Simulation summary

Compound  Symmetry  System  Functional  Remark  Average volume per atom [Å3/atom]  experiment
rhombohedral InGa3Al3As7  R3m  -  r²SCAN  -  23.6  -
cubic WCu3  Fm-3m  -  EAM (force field)  -  13.3  -
monoclinic Sn3Bi2Se3Te3  C2/m  +1% biaxial strain in the (010) plane  MACE-MPA-0 (machine-learned potential)  -  32.2  -
tetragonal KBe4As3  P4/mmm  -  r²SCAN  -  17.4  -
CaTeSe2  P4mm  -  PET-OMat-S (machine-learned potential)  -  28.0  -
tetragonal carbon diselenide  P42/mnm  -  HSE06+D3  -  35.6  -
triclinic C6H16O14  P-1  at 4 GPa  MACE-MPA-0+D3(BJ) (machine-learned potential)  -  7.1  C6H16O14 (P-1) at ambient pressure: volume = 7.50 Å³/atom (295 K, diffraction)
Ta3Nb2Pt  Cmmm  -  SevenNet-l3i5 (machine-learned potential)  -  17.9  -
orthorhombic In5Ga2P5As2  Imm2  -  PBEsol  -  24.6  -
rhombohedral NaSbTe2  R3m  -  PBEsol  -  31.4  -
tetragonal SmPt2Zn2  P4/mmm  +0.8% biaxial strain in the (110) plane  SevenNet-0 (machine-learned potential)  doubtful: it relaxed to a cell whose proportions differ from the given one's by over 8%  19.2  -
CsKInBi  R3m  at 1 GPa  r²SCAN  -  41.1  -
tetragonal Sc5Sb4Te  I4/m  -  PET-OMat-S (machine-learned potential)  -  25.5  -
trigonal Hf2TiS2Se4  P-3m1  -  rev-vdW-DF2  -  22.7  -
tetragonal OsIn3  P42/mnm  -  PET-OMAD-S (machine-learned potential)  -  22.2  -
scheelite strontium tungsten oxide  -  -  r²SCAN  -  14.8  -